## CdZnSSe [P3m1, No. 156]
DFT (PBEsol) results
theoretical lowest direct band-gap energy E_dir: 0.443 eV
measured: Cd0.5Zn0.5S0.5Se0.5 (wurtzite, P63mc): band gap 2.43 eV (film, 300 K, optical transmission)